At the PBEsol level, wolframite-type nickel tungsten oxide (uniaxial [100] strain of +3%, laterally clamped) (remark: not the ground state) shows a magnetic moment of 0.33 μB per atom. According to PET-OMat-S (machine-learned potential), AuZn [Fd-3m] (on the lattice of LiZn) (remark: without LO-TO splitting) has a highest Γ-point phonon frequency of 182 1/cm. At the LDA level, orthorhombic C₂O₆Sn [C222] shows a mass per unit volume of 4.414 g cm⁻³, a mean nearest-neighbor separation of 1.438 angstrom, a cell length a of 4.128 angstrom, a unit-cell edge length b of 8.475 angstrom, a lattice parameter c of 5.134 angstrom and an average of the 4 shortest interatomic distances from the C site of 1.379 angstrom. According to PBE, cubic dirubidium telluride has an arithmetic mean of the Voigt and Reuss shear moduli of 5.51 GPa, a Young's modulus (Voigt–Reuss–Hill average) of 14.24 GPa, an elastic modulus C11 of 19.69 GPa, an elastic modulus C12 of 7.32 GPa and an elastic modulus C44 of 5.10 GPa. According to SCAN, tetragonal ordered AlAs₀.₂₅Sb₀.₇₅ [I-42m] (ε_biax = -2.4% in the (001) plane) has an average electron effective mass of 0.32 m_e. According to r2SCAN, trigonal Al₂NP [P3m1] has a bulk modulus B of 123 GPa. At the HSEsol level, trigonal S₅SeSn₂Ti [P3m1] (uniaxial [0001] strain of +0.75%) (remark: doubtful: the step to a band edge, which was taken from another method's bands, may not hold here) shows a theoretical band gap Eg of 0.66 eV. At the MACE-MPA-0 (machine-learned potential) level, kesterite Cu₂GeTe₄Zn (ε_biax = -0.8% in the (001) plane) shows a strain energy per atom of 0.555 meV/atom and a mean in-plane stress (negative in compression) of -0.393 GPa. At the PBE level, cubic AlCr₄CuTe₈ [F-43m] (uniaxial [110] strain of +2.4%) shows a theoretical band gap Eg of 0.00 eV. According to WC, rhombohedral ordered Ga₀.₅Al₁.₅O₃ [R3] (uniaxial [0001] strain of -2%) has a theoretical band gap Eg of 4.48 eV. As measured, Ga0.5Al1.5O3 (alloy, R-3c) has a band gap of 7.88 eV (film, XPS energy-loss onset). According to PBEsol, inverse perovskite OSnSr₃ has an atomic volume of 26.5 Å^3/atom. At the GW (G0W0@PBE) level, SiCO4 [Cmmm] (at 4 GPa) shows a theoretical band gap Eg of 3.88 eV. At the PBE level, Hg2STe [P3m1] shows an enthalpy of formation of -0.10 eV atom⁻¹. According to vdW-DF-cx, tetragonal KLaRu₂S₆ [P4/mmm] (remark: doubtful) has a spin polarization P close to the Fermi level of 6.32 % and a largest local spin magnetic moment μ_spin of 0.690 μB. According to PBE, CoNiO2 [P2/m] (+0.8% biaxial strain in the (100) plane) has a longest Co bond length in the first coordination shell of 2.144 angstrom and a strain component in the direction normal to (100) of -0.804 %. According to SevenNet-0+D3(BJ) (machine-learned potential), LaLuO3 [P3m1] has an elastic modulus C11 of 190.5 GPa, an elastic modulus C12 of 160.3 GPa, an elastic modulus C13 of 86.59 GPa, an elastic modulus C33 of 154.4 GPa and an elastic modulus C44 of 62.08 GPa. At the PBE level, SbGaP2 [P3m1] (remark: doubtful: it includes the strain energy of another functional's geometry) shows an enthalpy of formation of 0.03 eV atom⁻¹. According to PET-OMAD-S (machine-learned potential), orthorhombic Ge₄NbTi₃ [Pmmm] has an enthalpy of formation of -0.49 eV atom⁻¹. At the GLLB-SC level, cubic zinc monosulfide shows a theoretical direct band gap of 3.471 eV. When ZnS (F-43m) is measured, the band gap is 3.54 eV (sphalerite, 298 K). At the PBEsol+SOC level, orthorhombic O₆Si₂Sn [C222] (lattice fixed to that of GeSi₂O₆) shows a theoretical band gap Eg of 3.36 eV. At the PBE+U level, Cs2Mn4O9 [I-42d] shows a magnetic moment of 0.80 μB per atom. According to PET-OMat-S (machine-learned potential), monoclinic Bi₃LiSe₆Tl₂ [C2/m] has a bulk modulus B of 34 GPa. At the PBEsol level, trigonal GePb₂Se₃ [P3m1] (P3m1-type order, 17% pairs of dissimilar atoms) (remark: doubtful: the cells may differ in a second way, such as a distortion that only some of them made, so their differences needn't come from the stated change) shows a mean nearest-neighbor separation of 2.936 angstrom. At the PBE level, rhombohedral GeZn₅ [R32] (ε_biax = +0.75% in the (0001) plane) shows a mean in-plane stress (negative in compression) of 0.973 GPa. At the PBEsol level, trigonal AuCdSn₂ [P-3m1] (ε_biax = +3% in the (10-10) plane) shows a lattice parameter c of 5.777 angstrom, a mass per unit volume of 9.030 g cm⁻³, a mean nearest-neighbor separation of 2.837 angstrom, a shortest Sn–neighbor distance in the first coordination shell of 2.820 angstrom, a longest Sn bond length in the first coordination shell of 3.112 angstrom and a strain component in the direction normal to (10-10) of -3.199 %. According to r2SCAN+rVV10, trigonal ordered Ge₀.₁₂₅Si₀.₈₇₅C [P3m1] (uniaxial [0001] strain of -1%) has a hole effective mass (harmonic mean over directions) of 0.630 m_e, a strain energy per atom of 1.871 meV/atom and a tension-positive uniaxial stress of -5.680 GPa. According to vdW-DF-C09, monoclinic AsLi₆NbO₈ [P2] (uniaxial [010] strain of +3%, laterally clamped) has an average electron effective mass of 1.32 m_e. At the SevenNet-0 (machine-learned potential) level, an atomically thin sheet of niobium(IV) selenide (in-plane strain: +1.2%, biaxial) shows a strain energy per atom of 3.068 meV/atom and an average in-plane stress (tensile positive) of 1.164 N/m. At the PBE level, monoclinic Al₇As₃InP₅ [Cm] (lattice fixed to that of InGa₇P₅As₃) shows a mean nearest-neighbor separation of 2.414 angstrom and an average of the 4 shortest interatomic distances from the Al site of 2.434 angstrom. At the PBEsol level, rocksalt barium monosulfide [Fm-3m] shows an atomic volume of 32.2 Å^3/atom. Experiment gives BaS (Fm-3m) a volume of 32.58 Å³/atom (diffraction). At the LDA (VWN) level, Sr2AgO4 [I4/mmm] (+1.5% uniaxial strain along [100]) (remark: doubtful) shows a near-Fermi-level density of states (DOS, window half-width ≈ 0.2 eV) of 0.202 states/eV per atom. At the r2SCAN level, orthorhombic GeSc₂SeTe₃ [Imm2] shows a cell length a of 5.779 angstrom, a unit-cell edge length b of 5.821 angstrom, a lattice parameter c of 11.69 angstrom, a mass per unit volume of 5.272 g cm⁻³, a mean nearest-neighbor separation of 2.801 angstrom and a shortest Ge–neighbor distance in the first coordination shell of 2.838 angstrom.